First-principles data

Formula, Space group, Case, Theory, Result, measured
Sn4Cu2Ca3, C2/m, -, DFT (r2SCAN), spectral reflectance R(λ) at 450 nm 52 %; spectral reflectance R(λ) at 550 nm 47 %; spectral reflectance R(λ) at 633 nm 48 %; spectral reflectance R(λ) at 650 nm 47 %, -
Au4IrRh3La8, R-3m, -, DFT (r2SCAN), elastic stiffness C11 95.2 GPa; elastic stiffness C12 45.9 GPa; elastic stiffness C13 51.3 GPa; elastic stiffness C33 84.6 GPa; elastic stiffness C44 31.5 GPa; elastic stiffness C14 -10.7 GPa, -
In4VCl6, P4/mnc, -, r²SCAN+U+rVV10, mean energy of the filled chlorine 3p states measured from the valence band edge -3.64 eV, -
RbBe2P3O10, C2/c, -, DFT (r2SCAN), bulk modulus K 44 GPa, -
AlGa3, Cmmm, -, DFT (r2SCAN), interband ε2 at 3 eV 3.7; interband ε2 at 5 eV 0.75, -
ZnPd4La2Ge3, P-4m2, -, DFT (r2SCAN), "color coordinate L* 76; CIELAB a* (+ red, − green) 0.00; color parameter b* 9; C* (CIELAB color) 9", -
In2YSr, P4/mmm, -, DFT (r2SCAN), average QTAIM charge of Sr 1.27 e; average QTAIM charge of Y 1.45 e; average QTAIM charge of In -1.36 e, -
Ga4Au4Sr3, Immm, -, DFT (r2SCAN), bare conduction-electron plasma energy Ep 4.29 eV; minimum unscreened ħω_p over polarizations 3.26 eV; lowest bulk plasmon energy 12.07 eV; quasi-static Q_LSPR (−ε1/ε2) at 633 nm 0.90; αs (opaque sample) 31 %; luminous transmittance T_lum for a 10 nm thin film 35 %, -
GaCuY, Pnma, -, DFT (r2SCAN), bare conduction-electron plasma energy Ep 3.74 eV; minimum unscreened ħω_p over polarizations 3.41 eV; lowest bulk plasmon energy 13.67 eV; quasi-static Q_LSPR (−ε1/ε2) at 633 nm 0.47; αs (opaque sample) 43 %; luminous transmittance T_lum for a 10 nm thin film 38 %, -
C9H8N2O7S, P-1, -, DFT (r2SCAN), r2SCAN band gap without spin-orbit coupling 2.08 eV, -
Ga3IrBa, Pm-3m, -, DFT (r2SCAN), electric field gradient Vzz at Ba 0.00 ×10²¹ V/m²; electric field gradient Vzz at Ir 0.00 ×10²¹ V/m²; electric field gradient Vzz at Ga -20.8 ×10²¹ V/m²; EFG asymmetry parameter η at the Ga site 0.00; magnitude of the Ga quadrupole coupling constant 85.9 MHz; maximum gallium nuclear quadrupole resonance (NQR) frequency 43.0 MHz, -
HfGaCuSe3, Cmcm, -, r²SCAN + SOC, valence-band spin splitting 0.00 meV; k-linear spin-splitting coefficient of the valence band 0.00 eV Å; spin splitting of the conduction band 0.00 meV; linear spin-splitting coefficient of the conduction band 0.00 eV Å, -
U2Pa2Se7, Imm2, -, DFT (r2SCAN), density of states at the Fermi energy including spin-orbit interaction 0.30 per eV per atom, -
Al7Mn5Sc6, P63/mcm, -, DFT (r2SCAN), net magnetization 0.4 Bohr magnetons per atom, -
Ru2As3, C2/m, 99Ru Mössbauer spectrum, DFT (r2SCAN), mean isomer shift δ with respect to metallic ruthenium -0.50 mm/s, -
Mn2YBaO5, P4/nmm, -, r²SCAN+U, max. atomic-sphere spin moment ms 3.88 μB, "ordered moment = 3.91 μB (for Mn, powder neutron diffraction)"
Ba2RuN2, I4/mmm, -, DFT (r2SCAN), E_hull 82 meV per atom; cohesive energy per atom 4.54 eV atom⁻¹; mass density 5.91 g/cm3, -
K2PdC4N4, P21/c, -, DFT (r2SCAN), B/G 3.25; P-wave velocity VP 3.12 km s⁻¹; vt 1.46 km s⁻¹; average sound velocity 1.64 km s⁻¹; θ_Debye 179 K; minimal lattice thermal conductivity (k_min) 0.45 W/m-K, -
LaLiK2Br6, P21/c, -, hybrid DFT (HSE06), theoretical minimum direct band gap 5.73 eV; theoretical fundamental gap including spin–orbit effects 5.48 eV; theoretical SOC-corrected minimum direct gap 5.56 eV, -
Ag4ICl3, I-42m, -, r²SCAN+rVV10 shifted to the HSE06 gap, refractive index extrapolated to infinite wavelength 1.96; ε_inf 3.83; optical constant n at 589 nm 2.04; static electronic birefringence 0.005; optical birefringence at 589 nm 0.007; direct absorption onset at α = 1 μm⁻¹ 2.58 eV, -
Rh10BP4, R-3m, -, DFT (r2SCAN), avg. Bader vol. (Rh) 15.0 Å3; avg. Bader vol. (B) 7.2 Å3; avg. Bader vol. (P) 11.5 Å3, -
PtCaSr3O6, R-3c, -, DFT (r2SCAN), bulk modulus K 113 GPa, -
Au2RhBa3, Pnma, -, DFT (r2SCAN), heat of formation -0.6 eV atom⁻¹, -
CrMn3Se8, R-3m, -, r²SCAN+rVV10, "resistivity × MFP, worst axis 80.6 ×10⁻¹⁶ Ω m²; transport spin polarization 51 %", -